DFT (PBEsol) run on cubic SrBrCl (#216) finished: atomic volume = 30.1 Å³ per atom
DFT (r2SCAN) run on rhombohedral BaZnO₂ (#166) finished: atomic volume = 22.3 Å³ per atom [measured: BaZnO2 (P3121): volume = 17.00 Å³/atom (diffraction)]
DFT (PBEsol) run on Ba4CoCuO6 (C2/m) finished: atomic volume = 16.8 Å³ per atom
GFN1-xTB (tight binding) run on w-BAs, -4.5% uniaxial strain along [0001] finished: atomic volume = 12.6 Å³ per atom [measured: unstrained BAs (F-43m): volume = 13.63 Å³/atom (diffraction)]
r2SCAN-L run on tetragonal BeCN₂ (#119) finished: atomic volume = 9.4 Å³ per atom
DFT-LDA run on triclinic GaSe₂ (#1) finished: atomic volume = 23.1 Å³ per atom
SG4 run on monoclinic V₁₀InGa (#12) finished: atomic volume = 13.7 Å³ per atom
DFT (PBEsol) run on rhombohedral ScGaZnO₄ (#160), +0.75% biaxial strain in the (0001) plane finished: atomic volume = 11.3 Å³ per atom
PET-OMat-S (machine-learned potential) run on trigonal AlB₂As₂Sb (#156) finished: atomic volume = 18.7 Å³ per atom
hybrid DFT (HSE06) run on monoclinic Cu₂CdSiSSe₃ (#8), +1.6% uniaxial strain along [100] finished: atomic volume = 22.0 Å³ per atom
hybrid DFT (HSE06) run on V4AlC2P (P-6m2) finished: atomic volume = 11.2 Å³ per atom
DFT (PBEsol) run on Hg3ZnSe2Te2 (Pmm2) finished: atomic volume = 29.8 Å³ per atom
DFT (r2SCAN) run on monoclinic Ga₃AlN₂As₂ (#8) finished: atomic volume = 16.4 Å³ per atom
DFT-LDA run on Zr4TiNb3Ge4 (I-42m) finished: atomic volume = 17.6 Å³ per atom
r2SCAN+SOC run on orthorhombic Hf₂ZrCN₂ (#69) finished: atomic volume = 12.1 Å³ per atom
HSEsol+SOC run on trigonal Ti₃C₂N (#164) finished: atomic volume = 9.6 Å³ per atom
DFT (PBEsol) run on YScAu2O6 (P2/m) finished: atomic volume = 13.5 Å³ per atom
hybrid DFT (HSE06) run on wurtzite BeTe (#186), at 4 GPa finished: atomic volume = 21.0 Å³ per atom
DFT-LDA run on GeSi3 (P-4m2), +1.6% uniaxial strain along [100] finished: atomic volume = 20.6 Å³ per atom
optB88-vdW run on orthorhombic IrB (#63) finished: atomic volume = 11.6 Å³ per atom
DFT-LDA run on tetragonal BaMg₂Cu₂ (#139), +1.5% uniaxial strain along [001] finished: atomic volume = 21.9 Å³ per atom
PET-MAD-S 1.6 (machine-learned potential) run on tetragonal Sr₂Ga₃Al₅ (#115) finished: atomic volume = 21.5 Å³ per atom
mBEEF run on cubic LiNbFeSn (#216) finished: atomic volume = 14.0 Å³ per atom
DFT (PBEsol) run on 3C-SiC (F-43m) finished: atomic volume = 10.3 Å³ per atom [measured: volume = 10.35 Å³/atom (diffraction)]